[PBEsol] double perovskite Ba2MgWO6 (Fm-3m): mean atomic volume = 13.1 A^3/atom; vs observed: volume = 13.32 Å³/atom (diffraction)
[r²SCANh] Al7 B1 Ga24 N32 (P1, triclinic): mean atomic volume = 10.9 A^3/atom
[r²SCAN] La2NiO4 (I4/mmm), no spin: mean atomic volume = 14.1 A^3/atom; vs observed: La2NiO4 (I4/mmm): volume = 13.61 Å³/atom (diffraction)
[r²SCAN] Tl3TaTe4 (I-43m): mean atomic volume = 37.1 A^3/atom
[r²SCAN+rVV10] titanium tin sulfide TiSn2S4 (Pbam, orthorhombic): mean atomic volume = 24.7 A^3/atom
[PBEsol] tetragonal dimolybdenum nitride: mean atomic volume = 11.8 A^3/atom; vs observed: volume = 11.76 Å³/atom (diffraction)
[r²SCAN] Ta2Nb5Mo4 (C2/m): mean atomic volume = 17.0 A^3/atom
[r²SCAN] titanium tin oxide TiSn9O20 (C2/m, monoclinic): mean atomic volume = 11.9 A^3/atom
[r²SCAN] SrGe4O9 (C2): mean atomic volume = 12.5 A^3/atom; vs observed: SrGe4O9 (P321): volume = 12.60 Å³/atom (293 K, diffraction)
[optB88-vdW] cobalt tantalum telluride CoTaTe2 (P21/c, monoclinic): mean atomic volume = 23.1 A^3/atom; vs observed: volume = 22.21 Å³/atom (298 K, diffraction)
[r²SCAN] Ni3ZnSi2 (P1): mean atomic volume = 11.3 A^3/atom
[r²SCAN] intermetallic Y2Co3Al (R-3m, rhombohedral), no spin: mean atomic volume = 15.7 A^3/atom
[r²SCAN] BiZn2VO6 (P-1): mean atomic volume = 13.0 A^3/atom
[r²SCAN] indium selenide In5Se (C2/m, monoclinic): mean atomic volume = 27.6 A^3/atom
[B3LYP] ordered Sn0.9375Si0.0625O2 (Fmmm, orthorhombic): mean atomic volume = 12.1 A^3/atom
[r²SCAN+rVV10] rock-salt lutetium monotelluride: mean atomic volume = 27.1 A^3/atom; vs observed: volume = 26.48 Å³/atom (diffraction)
[r²SCAN+rVV10] barium yttrium indium selenide Ba2YInSe5 (Cmc21, orthorhombic): mean atomic volume = 29.8 A^3/atom; vs observed: volume = 29.37 Å³/atom (153 K, diffraction)
[HSE06] pyrochlore La2Hf2O7 (Fd-3m): mean atomic volume = 14.2 A^3/atom
[r²SCAN+rVV10] Ba2NiWO6 (Fm-3m): mean atomic volume = 13.0 A^3/atom; vs observed: volume = 13.12 Å³/atom (diffraction)
[r²SCAN] La1 Mg1 O6 Sr1 Ta1 (P21, monoclinic): mean atomic volume = 12.7 A^3/atom
[r²SCAN] yttrium ruthenium boride YRu3B2 (P6/mmm, hexagonal): mean atomic volume = 13.1 A^3/atom; vs observed: volume = 13.13 Å³/atom (diffraction)
[r²SCAN] Ge32O (C2), no spin: mean atomic volume = 22.6 A^3/atom
[r²SCAN+rVV10] silicon(IV) selenide (I-42d, tetragonal): mean atomic volume = 25.6 A^3/atom; vs observed: SiSe2 (Ibam): volume = 28.25 Å³/atom (diffraction)
[r²SCAN] alpha-dizirconium oxide phosphate: mean atomic volume = 13.3 A^3/atom; vs observed: Zr2O(PO4)2 (Cmce): volume = 13.06 Å³/atom (diffraction)
[r²SCAN] intermetallic MoRh3 (Pm-3m, cubic): mean atomic volume = 14.0 A^3/atom; vs observed: MoRh3 (P63/mmc): volume = 14.02 Å³/atom (diffraction)
[r²SCAN+rVV10] antiperovskite Tb3AlC: mean atomic volume = 23.4 A^3/atom
[r²SCANh] CaV4O9 (P4/n): mean atomic volume = 12.3 A^3/atom; vs observed: volume = 12.42 Å³/atom (diffraction)
[HSEsol] potassium aluminum oxide K3AlO3 (C2/m, monoclinic): mean atomic volume = 16.8 A^3/atom
[r²SCANh] indium titanium oxide InTi15O32 (P-4m2, tetragonal): mean atomic volume = 11.5 A^3/atom
[r²SCANh] In3AlP4 (P-43m): mean atomic volume = 24.1 A^3/atom
[r²SCAN+U] CaFe2(PO4)2 (P21/c): mean atomic volume = 11.7 A^3/atom
[r²SCAN+U] Cr1 O6 Sb1 Th1 (P-31c, trigonal): mean atomic volume = 13.0 A^3/atom